Computed values

Crystal; Symmetry; System; Functional; Result; experiment
rhombohedral PtAuIn4; R-3m; -; PBEsol; mean density of states in a window of roughly ±0.2 eV centred on EF 0.347 states/eV per atom; -
orthorhombic AgAu2; Immm; -4.5% biaxial strain in the (001) plane, other dimensions held; EAM (force field); wavenumber of the lowest-lying optical phonon at the Brillouin zone centre (negative if imaginary) 87.70 cm-1; -
cubic SrTiO3; Pm-3m; -1% uniaxial strain along [001]; LDA; average volume per atom 11.4 A^3/atom; unstrained SrTiO3 (Pm-3m): volume 11.91 Å³/atom (diffraction)
orthorhombic MnFeCO4; Pnma; -; PBE+U; largest single-site spin moment (m_max) 4.620 μB; -
B1 HgS; -; on the lattice of CdS; PBEsol; K0 102 GPa; unstrained HgS (α (cinnabar), P3121): bulk modulus 19.4 GPa (298 K)
monoclinic CuCo2BiO4; C2/m; -; MACE-MPA-0 (machine-learned potential); "Hill-averaged shear modulus GH 37.35 GPa; E_VRH 99.54 GPa; Poisson's ratio (Voigt–Reuss–Hill average) 0.333; isotropic aggregate VP 4.385 km/s; aggregate shear-wave velocity VS 2.196 km/s; θD from the mean sound velocity 318.7 K"; -
trigonal ordered GaTe0.25Se0.75; P3m1; -; PBE+D3(BJ); "C13 10.71 GPa; C33 38.44 GPa; C44 9.62 GPa; Poisson's ratio (Voigt–Reuss–Hill average) 0.248"; -
tetragonal ordered CdS0.5Se0.5; P-4m2; -; r2SCAN+D3(BJ); K0 59 GPa; -